BiMgBaF (P4/nmm, no. 129) (-1% biaxial strain in the (001) plane) was studied in optB88-vdW, where its theoretical band-gap energy equals 1.29 eV. Measurements on unstrained BiMgBaF (LaOAgS-type (1111) tetragonal, P4/nmm) find a band gap of 0.9 eV (powder, diffuse reflectance).
rhombohedral MoS<sub>2</sub> was studied in rVV10 (remark: without LO-TO splitting), where its highest optical phonon frequency at Γ equals 440 1/cm. Experiment gives MoS2 (P63/mmc) a highest zone-centre phonon of 470 cm⁻¹ (300 K, infrared reflectivity).
Within r²SCAN+D4, ZnAuCsSe<sub>2</sub> (Cmme, no. 67) (+2.25% shear strain between [001] and [100]) is found to have a theoretical band-gap energy of 2.23 eV.
Within rev-vdW-DF2, Hf4Te3Se (I4mm) is found to have a DOS near E<sub>F</sub> (about ±0.4 eV) of 0.639 states/eV per atom.
Ni<sub>2</sub>YB<sub>2</sub> (C2/c, no. 15) was studied in r²SCAN+rVV10, where its cell volume per atom equals 11.9 Å^3/atom.
cassiterite (SnO<sub>2</sub>) (+3% shear strain between [001] and [110]) was studied in PET-OMAD-S (machine-learned potential), where its E<sub>strain</sub> equals 2.969 meV/atom and its shearing stress (τ) equals 2.609 GPa.
Within DFT (PBEsol), RbK2Cu3P2 (R-3m) is found to have a cell volume per atom of 23.0 Å^3/atom.
Within SG4, ScFrS<sub>2</sub> (P6<sub>3</sub>/mmc, no. 194) (on the lattice of FrScSe2) (remark: without LO-TO splitting) is found to have a highest optical phonon frequency at Γ of 315 1/cm.
GaAlCu<sub>2</sub>I<sub>8</sub> (C2, no. 5) was studied in PET-MAD-S 1.6 (machine-learned potential), where its formation enthalpy equals -0.70 eV atom⁻¹.
Ag2TiSe3 (Imm2) was studied in MS-B86bl (remark: doubtful), where its harmonic mean of the directional hole effective masses equals 0.671 mₑ.
PtIrMo<sub>6</sub> (Pm-3, no. 200) was studied in DFT (r2SCAN), where its cell volume per atom equals 15.5 Å^3/atom.
Within DFT (r2SCAN), Zn<sub>4</sub>S<sub>3</sub>Te (P3m1, no. 156) is found to have a cell volume per atom of 21.7 Å^3/atom.
Within DFT (PBEsol), Bi<sub>2</sub>Zn<sub>3</sub>Sr<sub>3</sub>AsH<sub>3</sub> (R3, no. 146) is found to have a cell volume per atom of 20.4 Å^3/atom.
Within GAM, Ga<sub>2</sub>In<sub>2</sub>As<sub>3</sub>Sb (P3m1, no. 156) is found to have a lowest Γ-point phonon frequency excluding acoustic modes (imaginary reported as negative) of 31.65 1/cm.
Within DD-PBE0, MnFrCl<sub>3</sub> (P6<sub>3</sub>/mmc, no. 194) (remark: not the ground state) is found to have a theoretical band-gap energy of 6.19 eV.
Within TASK, LiNaMoSe4 (I-4) is found to have a theoretical band-gap energy of 1.70 eV.